## face-centered cubic platinum
vdW-DF3-opt2 results
cell volume per atom: 15 Å^3/atom
expt.: volume 15.08 Å³/atom (diffraction)

## inverse spinel copper(II) ferrite (Imma)
hybrid DFT (HSE06) results
remark: of the electrons alone, at long wavelengths
refr. index: 2.33
birefringence δ: 0.158

## calcite-type magnesium carbonate
r²SCANh results
calculated direct band gap: 7.47 eV

## orthorhombic mercury(II) sulfate (Pmn2$_{1}$)
revPBE results
remark: it relaxed far from the starting structure
cell volume per atom: 19 Å^3/atom
expt.: volume 12.65 Å³/atom (diffraction)

## hexagonal close-packed terbium metal
revPBE+D3 results
remark: 4f moments left out
Tb spin moment: 0.00 μB
expt.: ordered moment 9.5 μB (hcp, for Tb, neutron diffraction)

## orthorhombic EuLiPSe$_{4}$ (Ama2)
r²SCAN0 results
formation enthalpy: -1.1 eV per atom

## orthorhombic caesium tetrachloromercurate (Pnma)
revPBE results
formation enthalpy: -1.4 eV per atom

## tetragonal zircon bismuth orthovanadate
DFT (LDA) results
lattice constant a: 7.222 angstrom
unit cell dimension c: 6.362 angstrom
expt.: a = 7.303, c = 6.458 Å (dreyerite, zircon type)

## rutile stannic oxide (P4$_{2}$/mnm)
revPBE results
lattice constant a: 4.862 angstrom
unit cell dimension c: 3.247 angstrom
expt.: a = 4.73, c = 3.18 Å (cassiterite)

## Tl$_{3}$AsS$_{4}$ fangite
MS2 results
formation enthalpy: -0.3 eV per atom

## cubic thorium oxide (Fm-3m)
HSE06+D3 results
formation enthalpy: -4.1 eV per atom
expt.: formation enthalpy -1226.4 kJ/mol (fluorite, 298 K, combustion calorimetry)

## scheelite-type calcium molybdenum oxide (I4$_{1}$/a)
r²SCAN+D3 results
elastic modulus C$_{33}$: 137 GPa
elastic modulus C$_{44}$: 38.6 GPa
elastic modulus C$_{66}$: 48.0 GPa
expt.: C33 127 GPa (powellite, single crystal, 298 K), C44 36.9 GPa (tetragonal 4/m, single crystal), C66 45.1 GPa (tetragonal, single crystal, 298 K)

## α-BeCl2 (Ibam)
BLYP results
remark: it relaxed far from the starting structure
formation enthalpy: -1.6 eV per atom
expt.: formation enthalpy -490.8 kJ/mol (orthorhombic, 298 K)

## dimorphite (tetraarsenic trisulfide) (Pnma)
optB88-vdW results
elastic modulus C$_{33}$: 14.5 GPa
elastic modulus C$_{44}$: 7.2 GPa
elastic modulus C$_{66}$: 7.0 GPa

## γ-germanium(IV) nitride (Fd-3m), single point on the r2SCAN geometry
G₀W₀@HSE06 results
calculated direct band gap: 3.94 eV

## calcite calcium carbonate (R-3c)
rVV10 results
cell volume per atom: 12 Å^3/atom
expt.: volume 12.27 Å³/atom (diffraction)

## hexagonal Ni$_{12}$Yb$_{2}$P$_{7}$ (P-6)
DFT (PBEsol) results
cell volume per atom: 12 Å^3/atom
expt.: volume 12.36 Å³/atom (diffraction)

## antifluorite Li2Te (Fm-3m)
hybrid DFT (HSE06) results
formation enthalpy: -1.2 eV per atom
expt.: formation enthalpy -1.23 eV/atom (298 K)

## rock-salt barium monoxide (Fm-3m), single point on the r2SCAN geometry
r²SCAN with independent particles and r²SCAN's gap, at long wavelengths results
refr. index: 2.00
birefringence δ: 0.000
expt.: refractive index 1.98 (at 589 nm, made by fusion)

## CsSnI3 (Pnma)
r²SCAN+D3 results
remark: it relaxed far from the starting structure
calculated direct band gap: 0.85 eV

## ZnTe (F-43m)
DFT (PBEsol) results
calculated direct band gap: 1.23 eV
expt.: band gap 2.26 eV (bulk)

## A15 IrV$_{3}$
revPBE results
lattice constant a: 4.803 angstrom
expt.: a = 4.79 Å (A15)

## K2Mg(CO3)2 (R-3m)
hybrid DFT (HSE06) results
cell volume per atom: 12 Å^3/atom

## minium (lead tetroxide), single point on the r2SCAN geometry
an optimally tuned hybrid with spin-orbit coupling results
calculated direct band gap: 2.39 eV